First-principles data

In3TiAl2Sb6 (space group Pmm2) by PBEsol => frequency of the lowest Γ-point optical mode (negative values denote imaginary frequencies) 26.70 1/cm
MgCuZnCdSe4 (space group I-4), at 4 GPa by PET-OMAD-S (machine-learned potential) (remark: without LO-TO splitting) => highest optical phonon frequency at Γ 314 1/cm
Lu2NSeF (space group C2/m) by mTASK => calculated bandgap energy 3.5 eV
scandium vanadate (ScVO4) (space group P2/c) by r2SCAN => cell volume per atom 10 A^3/atom; vs measured: ScVO4 (I41/amd): volume = 11.79 Å³/atom (296 K, diffraction)
Ba4Hf3O10 (space group I4/mmm), at 4 GPa by r2SCAN0 => calculated bandgap energy 6.3 eV
BaPtSn (space group P-6m2) by PBEsol => formation energy from the elements -0.7 eV per atom
V3Zn6Al2Ga (space group C2/m), -2.25% biaxial strain in the (001) plane by r2SCAN => lattice parameter a 9.180 Å, b-axis lattice constant 5.205 Å, unit-cell edge length c 6.664 Å, mass density 6.977 g/cc, average distance from each atom to its closest neighbor 2.599 Å, smallest first-neighbour distance of aluminum 2.602 Å
ScCuSeTe (space group R-3m) by MACE-MPA-0 (machine-learned potential) => formation energy from the elements -0.9 eV per atom
Ti2VMo2 (space group R-3m) by optB88-vdW => cell volume per atom 15 A^3/atom
Cd3HgS2Te2 (space group P3m1), -1% uniaxial strain along [0001] by LDA => cell volume per atom 29 A^3/atom
Y2BiO2 (space group I4/mmm) by rMS-RPBEl => calculated bandgap energy 0.0 eV; vs measured: band gap = 0 eV (a metal, no gap)
CdSiF6 (space group Fm-3m) by r2SCAN (remark: doubtful) => hole effective mass (harmonic mean over directions) 3.996 m0
SrCuGa (space group P63/mmc) by PBEsol => cell volume per atom 23 A^3/atom
W2Ti (space group Cmmm) by PBEsol => density of states N(E) averaged over approximately EF ± 0.2 eV 1.075 states/eV per atom, orientationally averaged unscreened plasma frequency 6.761 eV, ρ0λ averaged over transport directions 5.898 10⁻¹⁶ Ω m²
ordered In0.75Ga0.25P0.5As0.5 (space group Cm) by LDA (remark: doubtful: it includes the strain energy of another functional's geometry) => formation energy from the elements -0.2 eV per atom
Sn2TiS2Se4 (space group P-3m1) by MS0 => CBM effective mass 0.67 m0